Calculated properties

DFT-r2SCAN predicts that the (310) N4 Sc1 Zr4 surface in I4/m has a work function of 2.6 eV.
DFT-r2SCAN gives Er2 Ga5 Rh3 in Ibam a formation energy of -0.9 eV/atom.
DFT-r2SCAN predicts that a dilute Pd solute in Zr3NbC4 in R-3m has a heat of solution of Pd of 2.43 eV, a heat of solution of Pd at saturation of 2.92 eV and a change of volume by one atom of Pd of 14.5 Å³.
a Pourbaix diagram (r2SCAN, with tabulated energies of ions and oxides) predicts that Pd1 Si1 Th1 in P63mc (pH: 7) has a driving force to decompose in water at pH 7 and 1.23 V of 6.36 eV per atom, a share of its atoms other than O and H that dissolve or leave as gas at pH 7 and 1.23 V of 33 % and a volume of the solids with oxygen that it turns into at pH 7 and 1.23 V, over its own of 1.1.
r2SCAN+rVV10 gives Zr3TiO in Pm-3m an elongation of the equilibrium shape of 1, a flatness of the equilibrium shape of 1, a share of the equilibrium shape on its main form of face of 38 %, a mean surface energy of the equilibrium shape of 2.004 J/m², a formation energy of a 5 nm particle of -0.903 eV per atom and a sphericity of the equilibrium shape of 0.95.
r2SCAN+rVV10 predicts that the (10-110) B6 Ba2 O12 Pb1 surface in R-3c has a semilocal ionisation energy of 5.61 eV and a semilocal electron affinity of 1.06 eV.
r2SCAN+rVV10 predicts that the (001) surface of Ba3BiAs4 in Immm has a surface energy of 0.6 J/m2.
r2SCAN+rVV10 predicts that β-diarsenic tritelluride has an exfoliation energy of 22.4 meV/Å² and an exfoliation energy without the dispersion term of 6.54 meV/Å².